Simulation summary

hcp Mg, +3% biaxial strain in (10-10), no Poisson relaxation by r²SCAN -> near-Fermi-level density of states (DOS, window half-width ≈ 0.2 eV) 0.386 states/eV per atom, total energy per atom referenced to zero strain 11.11 meV/atom, mean in-plane normal stress in the tension-positive convention 2.470 GPa
NbMoN2 [P-3m1, trigonal], +3% biaxial strain in (11-20), no Poisson relaxation by PBE -> near-Fermi-level density of states (DOS, window half-width ≈ 0.2 eV) 0.457 states/eV per atom, total energy per atom referenced to zero strain 45.06 meV/atom, mean in-plane normal stress in the tension-positive convention 21.02 GPa
CoGe [Pm-3m] by PBEsol -> near-Fermi-level density of states (DOS, window half-width ≈ 0.2 eV) 0.739 states/eV per atom, spin polarization P close to the Fermi level -45.57 %, largest on-site spin moment 0.737 μB, energy relative to the P213 phase 195.4 meV/atom
LaRhGe3 [I4mm] by LAK -> near-Fermi-level density of states (DOS, window half-width ≈ 0.2 eV) 0.300 states/eV per atom
Ru3Ge [Pm-3m], on the lattice of Fe3Ge by PBE+rVV10L -> near-Fermi-level density of states (DOS, window half-width ≈ 0.2 eV) 1.369 states/eV per atom, ⟨vF⟩ 3.119 10⁵ m/s
SrFeO2 [P4/mmm, tetragonal] by LDA -> near-Fermi-level density of states (DOS, window half-width ≈ 0.2 eV) 0.445 states/eV per atom, ⟨vF⟩ 3.890 10⁵ m/s, spin polarization P close to the Fermi level -52.02 %, largest on-site spin moment 2.150 μB; vs lab value: ordered moment 3.6 μB (for Fe, at 10 K, by neutron diffraction, on a powder)
NbBGe2 [R3m, rhombohedral], fixed VBGe2 cell by PBE -> near-Fermi-level density of states (DOS, window half-width ≈ 0.2 eV) 0.313 states/eV per atom, ⟨vF⟩ 6.727 10⁵ m/s
NaPb3 [P4/mmm, tetragonal], -2.25% biaxial strain in (110), no Poisson relaxation by WC (remark: doubtful) -> near-Fermi-level density of states (DOS, window half-width ≈ 0.2 eV) 0.499 states/eV per atom, ⟨vF⟩ 5.631 10⁵ m/s
alpha-WB [I4_1/amd, tetragonal] by SCAN -> near-Fermi-level density of states (DOS, window half-width ≈ 0.2 eV) 0.277 states/eV per atom
V3SnS8, two-dimensional (2D) nanosheet by r²SCAN (remark: doubtful) -> near-Fermi-level density of states (DOS, window half-width ≈ 0.2 eV) 0.429 states/eV per atom
PtPd2NiGe4 [Pm] by AM05 -> near-Fermi-level density of states (DOS, window half-width ≈ 0.2 eV) 0.320 states/eV per atom
VSeTe [R3m, rhombohedral] by r²SCAN -> near-Fermi-level density of states (DOS, window half-width ≈ 0.2 eV) 0.183 states/eV per atom, ⟨vF⟩ 2.091 10⁵ m/s, spin polarization P close to the Fermi level -12.65 %, largest on-site spin moment 1.085 μB
ScZrTaV [Pmm2, orthorhombic], under biaxial strain of +0.75% in the (001) plane by revPBE -> near-Fermi-level density of states (DOS, window half-width ≈ 0.2 eV) 1.077 states/eV per atom, ⟨vF⟩ 3.127 10⁵ m/s
Pt5InP [P4/mmm, tetragonal], under biaxial strain of +0.5% in the (110) plane by PBE -> near-Fermi-level density of states (DOS, window half-width ≈ 0.2 eV) 0.201 states/eV per atom, total energy per atom referenced to zero strain 0.929 meV/atom, mean in-plane normal stress in the tension-positive convention 1.863 GPa
RuSn2 [I4/mcm, tetragonal], under 5 GPa by WC -> near-Fermi-level density of states (DOS, window half-width ≈ 0.2 eV) 0.631 states/eV per atom
ordered Ga0.5Al0.5P0.5Sb0.5 [R3m, rhombohedral] by PBEsol -> near-Fermi-level density of states (DOS, window half-width ≈ 0.2 eV) 0.038 states/eV per atom
SrSnSe3 [P6_3/mmc, hexagonal], fixed SrSnS3 cell by PBEsol -> near-Fermi-level density of states (DOS, window half-width ≈ 0.2 eV) 0.444 states/eV per atom
PtNiTe2 [R3m, rhombohedral], under biaxial strain of -0.8% in the (0001) plane by PBEsol -> near-Fermi-level density of states (DOS, window half-width ≈ 0.2 eV) 0.494 states/eV per atom, ⟨vF⟩ 7.083 10⁵ m/s, total energy per atom referenced to zero strain 1.187 meV/atom, mean in-plane normal stress in the tension-positive convention -1.207 GPa
VPdGe [P4/nmm, tetragonal] by revPBE -> near-Fermi-level density of states (DOS, window half-width ≈ 0.2 eV) 0.974 states/eV per atom
Sr2FeVO6 [P4/mmm, tetragonal] by PBE+U -> near-Fermi-level density of states (DOS, window half-width ≈ 0.2 eV) 0.117 states/eV per atom, spin polarization P close to the Fermi level 100 %, largest on-site spin moment 3.995 μB
TaNiAl2 [I-4m2, tetragonal] by LDA -> near-Fermi-level density of states (DOS, window half-width ≈ 0.2 eV) 0.751 states/eV per atom, ⟨vF⟩ 3.194 10⁵ m/s
FeCo2NiB4 [Pm, monoclinic] by PBE (remark: doubtful) -> near-Fermi-level density of states (DOS, window half-width ≈ 0.2 eV) 0.232 states/eV per atom
B2 CoHf [Pm-3m] by SCAN -> near-Fermi-level density of states (DOS, window half-width ≈ 0.2 eV) 0.383 states/eV per atom, ⟨vF⟩ 6.041 10⁵ m/s, spin polarization P close to the Fermi level 50.73 %, largest on-site spin moment 1.421 μB
D023 HfAl3 by PBEsol -> near-Fermi-level density of states (DOS, window half-width ≈ 0.2 eV) 0.282 states/eV per atom